We ran r2SCAN on InGa2Al2P3Sb2 (Cm) and found that its hole mass (harmonic mean over directions) is 0.291 m_e, its highest zone-centre vibration of the computed cell is 409.5 cm⁻¹ and its energy of mixing from Ga3Al2P3Sb2 and In3Al2P3Sb2 in the Imm2 structure is 13.21 meV/atom.
We ran HSE12s on the gold chromium selenide AuCrSe₂ (R3m, no. 160) and found that its lowest optical phonon at the zone centre (negative if imaginary) is -40.74 cm⁻¹.
When the Ag-Cu-In compound Ag₂CuIn (I4/mmm, no. 139) is calculated with r2SCAN, the resistivity times mean free path, ρλ (along c) is 9.035 10⁻¹⁶ Ω m².
When Na₃AgBr₃I (Pm3̄m, no. 221) is calculated with PBEsol, the Poisson's ratio (Hill average) is 0.307, the longitudinal speed of sound in a polycrystal is 3.128 km/s, the transverse speed of sound in a polycrystal is 1.651 km/s and the elastic Debye temperature is 184.4 K.
When B2 RuAl (uniaxially strained by -3% along [111]) is calculated with r2SCAN, the resistivity at 300 K is 7 μΩ cm. Measurements on unstrained RuAl (Pm-3m) find a resistivity of 14.3 μΩ cm (polycrystal, 300 K, van der Pauw).
When the mercury tin selenide HgSnSe (Cmme, no. 67) (at p = 3 GPa) is calculated with r2SCAN, the volume is 25 Å³ per atom.
When CdHgZnS3 (Pmm2) is calculated with PET-OMat-S (machine-learned potential) (remark: without LO-TO splitting), the top optical phonon is 297 cm⁻¹.
When BaCdOSe (P6₃mc, no. 186) ((0001) in-plane biaxial strain of -0.75%) is calculated with PBEsol, the static permittivity is 12.
When the scandium cobalt carbide ScCoC₂ (Amm2, no. 38) is calculated with PBEsol (remark: doubtful), the mean Fermi velocity is 2.417 10⁵ m/s.
We ran HSE06 on K2NiF4-type Rb₂MgF₄ (remark: without LO-TO splitting) and found that its top optical phonon is 417 cm⁻¹.
When the Ta-Pt compound TaPt₂ (Cmcm, no. 63) is calculated with PBEsol, the energy of formation is -0.8 eV per atom.
We ran r2SCAN on the calcium tin lead selenide Ca₃Sn₂PbSe₆ (C2/m, no. 12) and found that its volume is 27 Å³ per atom.
We ran HSE12s on the lithium oxide Li₂O (P4₂/mnm, no. 136) (uniaxially strained by +1.5% along [100]) and found that its calculated smallest direct gap is 5.495 eV.
We ran SevenNet-0 (machine-learned potential) on ordered ZnSe₀.₂Te₀.₈ (R3̄m, no. 166) and found that its energy of formation is -0.2 eV per atom.
We ran PBEsol0 on ordered Mg₀.₅Hg₀.₅S (R3m, no. 160) (at p = 4 GPa) and found that its calculated band gap is 2.4 eV.
We ran PBEsol on the zirconium nitride Zr₄N (Pm3̄m, no. 221) (remark: without LO-TO splitting) and found that its top optical phonon is 494 cm⁻¹.